DFT results

| Crystal | Space group | System | experiment | Method | Remark | Result |
|---|---|---|---|---|---|---|
| monoclinic TiMo4 | C2/m | - | - | r²SCAN | - | ρ_calc 9.144 g/cc; avg. NN distance rNN 2.695 angstrom; lattice parameter along the a axis 12.88 angstrom; lattice parameter b 4.433 angstrom; length of lattice vector c 2.773 angstrom; conventional unit-cell parameter β 98.00 deg |
| tetragonal La2MoO2 | I4/mmm | - | - | r²SCAN | - | ρ_calc 6.045 g/cc; avg. NN distance rNN 2.597 angstrom; lattice parameter along the a axis 3.860 angstrom; length of lattice vector c 14.96 angstrom; avg. NN distance at the Mo site (20 neighbors) 3.917 angstrom |
| monoclinic MoZrSe3Te | Pm | - | - | r2SCAN+rVV10 | - | ρ_calc 6.383 g/cc; avg. NN distance rNN 2.619 angstrom; lattice parameter along the a axis 6.219 angstrom; lattice parameter b 3.577 angstrom; length of lattice vector c 6.453 angstrom; conventional unit-cell parameter β 90.05 deg |
| orthorhombic Sc2TaN3O | Immm | - | - | r²SCAN | - | ρ_calc 6.198 g/cc; avg. NN distance rNN 1.943 angstrom; lattice parameter along the a axis 3.849 angstrom; lattice parameter b 3.974 angstrom; length of lattice vector c 11.52 angstrom; mean first-shell distance at the Sc site 1.941 angstrom |
| Li3AsS3Te | R3m | - | - | GGA-PBEsol | - | ρ_calc 2.320 g/cc; avg. NN distance rNN 2.325 angstrom; lattice parameter along the a axis 9.056 angstrom; length of lattice vector c 9.662 angstrom; avg. NN distance at the Li site (4 neighbors) 2.569 angstrom |
| MgCa | Pm-3m | - | - | r²SCAN | - | ρ_calc 1.704 g/cc; avg. NN distance rNN 3.441 angstrom; lattice parameter along the a axis 3.973 angstrom; avg. NN distance at the Ca site (8 neighbors) 3.441 angstrom |
| orthorhombic Ca2Pt2Ga | Immm | - | - | r²SCAN | - | ρ_calc 8.496 g/cc; avg. NN distance rNN 2.751 angstrom; lattice parameter along the a axis 4.194 angstrom; lattice parameter b 5.667 angstrom; length of lattice vector c 8.882 angstrom; avg. NN distance at the Ga site (4 neighbors) 2.547 angstrom |
| monoclinic CuGeSiP3 | Cm | Cm configuration, 57% heteroatomic pairs | - | r²SCAN | - | ρ_calc 3.853 g/cc; avg. NN distance rNN 2.244 angstrom; lattice parameter along the a axis 6.501 angstrom; lattice parameter b 11.21 angstrom; length of lattice vector c 6.459 angstrom; conventional unit-cell parameter β 109.6 deg |
| tetragonal CeInOSe2 | P4/nmm | - | - | GGA-PBEsol | - | ρ_calc 6.793 g/cc; avg. NN distance rNN 2.565 angstrom; lattice parameter along the a axis 3.951 angstrom; length of lattice vector c 13.44 angstrom; avg. NN distance at the Ce site (4 neighbors) 2.326 angstrom |
| triclinic Sn4SeS5Te2 | P1 | - | - | r2SCAN+D3(BJ) | - | ρ_calc 5.156 g/cc; avg. NN distance rNN 2.646 angstrom; lattice parameter along the a axis 7.298 angstrom; lattice parameter b 7.331 angstrom; length of lattice vector c 7.578 angstrom; avg. NN distance at the Sn site (6 neighbors) 2.686 angstrom |
| tetragonal Hf2Cu2GeSiSb2 | P-4m2 | - | - | r²SCAN | - | ρ_calc 9.396 g/cc; avg. NN distance rNN 2.704 angstrom; lattice parameter along the a axis 3.801 angstrom; length of lattice vector c 10.13 angstrom; avg. NN distance at the Hf site (8 neighbors) 2.870 angstrom |
| cubic K2SiH6 | Fm-3m | - | a = 7.843 Å (powder X-ray diffraction) | HSE | - | ρ_calc 1.566 g/cc; avg. NN distance rNN 1.866 angstrom; lattice parameter along the a axis 7.810 angstrom; avg. NN distance at the K site (12 neighbors) 2.783 angstrom |
| trigonal Hg2Mg4SeTe5 | P3m1 | - | - | GGA-PBEsol | - | ρ_calc 5.167 g/cc; avg. NN distance rNN 2.741 angstrom; lattice parameter along the a axis 4.524 angstrom; length of lattice vector c 22.03 angstrom; avg. NN distance at the Mg site (4 neighbors) 2.750 angstrom |
| monoclinic TaNbWS6 | Cm | - | - | r2SCAN+D3(BJ) | - | ρ_calc 6.206 g/cc; avg. NN distance rNN 2.417 angstrom; lattice parameter along the a axis 12.24 angstrom; lattice parameter b 3.347 angstrom; length of lattice vector c 9.759 angstrom; conventional unit-cell parameter β 119.5 deg |
| orthorhombic CsAgO2 | Pmmm | - | - | HSE | - | ρ_calc 5.681 g/cc; avg. NN distance rNN 2.303 angstrom; lattice parameter along the a axis 3.141 angstrom; lattice parameter b 4.117 angstrom; length of lattice vector c 6.165 angstrom; avg. NN distance at the Cs site (10 neighbors) 3.154 angstrom |
| VPt3Se4Te4 | P3m1 | spins alternating (10-10) planes | - | r2SCAN+D3(BJ) | - | ρ_calc 8.810 g/cc; avg. NN distance rNN 2.605 angstrom |
| hexagonal Sc6PtSe2 | P-62m | - | - | r²SCAN | - | ρ_calc 5.688 g/cc; avg. NN distance rNN 2.805 angstrom; lattice parameter along the a axis 7.521 angstrom; length of lattice vector c 3.711 angstrom; avg. NN distance at the Se site (9 neighbors) 2.917 angstrom |
| rhombohedral VSi4C5 | R3m | - | - | r²SCAN | - | ρ_calc 3.489 g/cc; avg. NN distance rNN 1.890 angstrom; lattice parameter along the a axis 3.094 angstrom; length of lattice vector c 38.47 angstrom; avg. NN distance at the V site (4 neighbors) 1.964 angstrom |
| cubic MnIrCoGe | F-43m | - | - | r²SCAN | - | ρ_calc 12.10 g/cc; avg. NN distance rNN 2.565 angstrom; lattice parameter along the a axis 5.924 angstrom; avg. NN distance at the Ir site (8 neighbors) 2.565 angstrom |
| Li3In | I4/mmm | - | - | r²SCAN | - | ρ_calc 3.075 g/cc; lattice parameter along the a axis 4.697 angstrom; length of lattice vector c 6.641 angstrom; avg. NN distance at the Li site (12 neighbors) 3.024 angstrom |
| monoclinic Al2In6P2Sb5As | Cm | - | - | r²SCAN | - | ρ_calc 5.103 g/cc; avg. NN distance rNN 2.593 angstrom; lattice parameter along the a axis 14.50 angstrom; lattice parameter b 8.770 angstrom; length of lattice vector c 10.51 angstrom; conventional unit-cell parameter β 133.6 deg |
| Ti3NiTe6 | R-3 | - | - | r²SCAN | - | ρ_calc 6.629 g/cc; avg. NN distance rNN 2.711 angstrom; lattice parameter along the a axis 6.629 angstrom; length of lattice vector c 19.11 angstrom; avg. NN distance at the Ni site (6 neighbors) 2.685 angstrom |
| Co2PtNi2Al5 | I4mm | - | - | r²SCAN | - | ρ_calc 7.681 g/cc; avg. NN distance rNN 2.476 angstrom; lattice parameter along the a axis 4.025 angstrom; length of lattice vector c 30.17 angstrom |
| tetragonal Pd4SnSb | P4mm | - | - | GGA-PBEsol | - | ρ_calc 10.61 g/cc; avg. NN distance rNN 2.638 angstrom; lattice parameter along the a axis 3.971 angstrom; length of lattice vector c 6.610 angstrom; mean first-shell distance at the Pd site 2.832 angstrom |
| cubic Ag7Ge | Fm-3m | (001)-plane biaxial strain: -0.5% | - | r²SCAN | - | ρ_calc 9.945 g/cc; avg. NN distance rNN 2.889 angstrom; shortest Ge–neighbor distance in the first coordination shell 2.889 angstrom; largest Ge–ligand distance in the first coordination shell 2.908 angstrom; (001) out-of-plane strain 0.759 % |
| ScMnAu2 | P4/mmm | - | - | GGA-PBEsol | not the ground state | ρ_calc 11.95 g/cc; avg. NN distance rNN 2.823 angstrom; lattice parameter along the a axis 4.416 angstrom; length of lattice vector c 3.519 angstrom; avg. NN distance at the Au site (12 neighbors) 2.923 angstrom |
| orthorhombic Cs4AuH3 | Fmmm | Fmmm ordering | - | HSE | - | ρ_calc 3.975 g/cc; avg. NN distance rNN 3.274 angstrom; lattice parameter along the a axis 9.610 angstrom; lattice parameter b 13.41 angstrom; length of lattice vector c 18.97 angstrom |
| orthorhombic Sr2Mn4SnSi3 | Amm2 | - | - | GGA-PBEsol | - | ρ_calc 5.491 g/cc; avg. NN distance rNN 2.539 angstrom; lattice parameter along the a axis 5.763 angstrom; lattice parameter b 5.729 angstrom; length of lattice vector c 10.96 angstrom; avg. NN distance at the Sn site (4 neighbors) 2.575 angstrom |
| cubic Li2CdIn | Fm-3m | - | - | GGA-PBEsol | - | ρ_calc 5.610 g/cc; avg. NN distance rNN 2.851 angstrom; lattice parameter along the a axis 6.585 angstrom; avg. NN distance at the In site (8 neighbors) 2.851 angstrom |
| cubic AgTaO3 | Pm-3m | - | AgTaO3 (perovskite type): density 9.244 g/cm³ (X-ray cell volume) | GGA-PBEsol | - | ρ_calc 9.041 g/cc; avg. NN distance rNN 2.141 angstrom; lattice parameter along the a axis 3.955 angstrom; avg. NN distance at the Ag site (12 neighbors) 2.797 angstrom |
| HgCl2 | Cmc21 | - | HgCl2 (Pnma): density 5.45 g/cm³ (293 K) | r2SCAN+D3(BJ) | - | ρ_calc 5.383 g/cc; lattice parameter b 6.477 angstrom; length of lattice vector c 11.23 angstrom |
| monoclinic Ti5Au | C2/m | - | - | r²SCAN | - | ρ_calc 7.182 g/cc; avg. NN distance rNN 2.793 angstrom; lattice parameter along the a axis 9.686 angstrom; lattice parameter b 3.605 angstrom; length of lattice vector c 6.094 angstrom; conventional unit-cell parameter β 108.5 deg |